{"formula": "CaIn₂", "sg": "P6₃/mmc, no. 194", "xc": "PBEsol", "density of states within about 0.4 eV of the Fermi energy [states/eV per atom]": 0.189}
{"formula": "RhPoBr", "case": "v_Po× defect in a sheet, 36-atom supercell", "xc": "PBEsol", "remark": "doubtful", "electron affinity χ [eV]": 4.00}
{"formula": "zinc diphosphide", "sg": "Pna2₁, no. 33", "measured": "ZnP2 (P21/c): hole mass 4.27 m_e (along a, exciton reflectivity and transmission spectra); ZnP2 (P43212): shear modulus 39.3 GPa (by ultrasound, on a single crystal)", "xc": "PBEsol+D3(BJ)", "hole effective mass (harmonic mean over directions) [m_0]": 0.376, "GH [GPa]": 45.32, "polycrystalline Young's modulus (Hill) [GPa]": 115.3, "νH": 0.272, "longitudinal wave velocity of the polycrystalline aggregate [km/s]": 6.204}
{"formula": "SrAu₄ZnIn", "sg": "I4̄m2, no. 119", "case": "Au_In× defect, 28-atom supercell", "xc": "r²SCAN", "average displacement of first-nearest-neighbor atoms away from the defect site [Å]": -0.013, "maximum host-atom displacement Δr_max [Å]": 0.132}